| Crystal | Space group | System | Method | Remark | Result | measured |
|---|---|---|---|---|---|---|
| wurtzite GaN | P63mc | B on Ga's site next to interstitial Be | hybrid DFT (HSE06) | - | binding energy (positive if they attract) (Fermi level at the valence band's top) 0.96 eV; binding energy (positive if they attract) (Fermi level at mid-gap) 1.00 eV; binding energy (positive if they attract) (Fermi level at the conduction band's bottom) 1.65 eV; binding energy (positive if they attract) (between neutral defects) 1.65 eV | - |
| Y2Mo3O12 | P-421m | antisite molybdenum on the yttrium sublattice | r2SCAN with HSE06 band edges | - | transition level above valence band (0/-1) 4.80 eV; transition level below conduction band (0/-1) 0.22 eV | - |
| Nb2O5 | P1 | (001) surface plane, 3 O termination above O, 3 O and 4 Nb | DFT (r2SCAN) | - | mean surface energy 0.60 J/m²; filled surface states above valence top 0.15 eV; mean tensile surface stress averaged over directions 2.7 N/m | - |
| wurtzite CdS | P63mc | (11-20) surface, ending in CdS over CdS, from the bulk band edges | hybrid DFT (HSE06) | - | ionization energy 6.65 eV | CdS (P63mc): ionisation energy = 7.26 eV (photoemission) |
| ScAl7N8 | Cm | magnesium on the scandium site | r2SCAN with HSE06 band edges | further charges may be stable | transition level above valence band (0/-1) 1.22 eV; transition level below conduction band (0/-1) 4.13 eV | - |
| tetragonal perovskite SrHfO3 | - | - | DFT (r2SCAN) | - | energy of formation -3.65 eV/atom | SrHfO3 (monoclinic): formation enthalpy = -1783.6 kJ/mol (298 K) |
| Ca4LaO(BO3)3 | Cm | - | r2SCAN with HSE06 band edges | only lower bounds | p type limit above valence band 1.84 eV; n type limit below conduction band 1.67 eV | - |
| BaAl4 | I4/mmm | (001) surface plane, half a plane of Ba termination above Al | DFT (r2SCAN) | - | tensile surface stress averaged over directions 1.2 N/m | - |
| La3ZnAlS7 | P63 | (11-20) surface plane, La termination above S | DFT (r2SCAN) | - | surface energy 0.78 J/m2 | - |
| Pb5ZrTi4O15 | Cmm2 | Al on Zr's site | r2SCAN with HSE06 band edges | further charges may be stable | transition level above valence band (0/-1) 0.15 eV; transition level below conduction band (0/-1) 3.05 eV | - |
| Sr4SeS3 | C2/m | selenium monovacancy, at the allowed chemical potentials that minimize its formation energy | r2SCAN+rVV10 with HSE06 band edges | further charges may be stable | formation energy with Fermi level at valence band top (charge +2) -3.79 eV; formation energy with Fermi level at valence band top (charge +1) -2.30 eV; formation energy with Fermi level at valence band top (charge 0) 0.46 eV | - |
| Zn3TeSe2 | Cc | (101) surface plane, Zn termination above ZnTeSe2, from the bulk band edges | r2SCAN+rVV10 | - | ionization energy 5.65 eV | - |
| SrNb2O3(PO4)2 | R-3m | (0001) surface plane, half a plane of Sr termination above O, from the bulk band edges | DFT (r2SCAN) | - | ionization energy 5.64 eV | - |
| K6Pb2O5 | P-1 | (203) surface plane, PbO termination above K12Pb2O8, from the bulk band edges | hybrid DFT (HSE06) | - | ionization energy 3.62 eV | - |
| SrPd2GaAl | P4/nmm | (101) surface plane, PdGa termination above PdAl | DFT (r2SCAN) | - | work function 4.37 eV | - |
| alpha-Gd2Si2O7 | - | (01-1) surface plane, 3 O termination above O, from the bulk band edges | hybrid DFT (HSE06) | - | ionization energy 8.35 eV | - |